First-principles data

KNa2Sb, (110) surface slab, about 8 Å thick, with Li for the outermost Na | HSE06 | computed band gap: 0.87 eV
PdNi, (11-20) film, about 8 Å thick, with Ru for the outermost Pd | HSE06 | computed band gap: 0.00 eV
(0 0 1) TiBi4 surface (space group C2/c), 4.5 Å film | HISS | computed band gap: 0.00 eV
BaSbO3 (space group C2/m) | LDA | computed band gap: 0.40 eV [observed: BaSbO3 (breathing-distorted cubic perovskite, Fm-3m): smallest direct gap 2.54 eV (powder, 300 K, diffuse reflectance spectroscopy)]
(1 1 0) LaNb2O6 surface (space group C2/m), 11.0 Å film | HSE06 | computed band gap: 0.00 eV
TiPdNiAl (space group F-43m) | HSE06 | computed band gap: 0.00 eV
(1 0 0) Ir3Zn7 surface (space group C2/m), 20.0 Å film | HSE06 | computed band gap: 0.00 eV
(1 0 0) Cd4HgSeTe4 surface (space group Imm2), 9.1 Å film | HSEsol | computed band gap: 1.88 eV
(0 1 0) Ca2PdAu surface (space group P21/m), 8.9 Å film | r²SCAN+SOC | computed band gap: 0.00 eV
MgHf2Ni2, (100) film, about 7 Å thick (on the ordered crystal's own axes), with Zr for the outermost Hf | HISS | computed band gap: 0.00 eV
(11-20) Y4SeS2 surface (space group R-3m), 7.7 Å film | HSE06 | computed band gap: 0.00 eV
(1 1 0) vacancy-ordered double perovskite rubidium hexabromopalladate surface, 7.3 Å film | HISS | computed band gap: 2.42 eV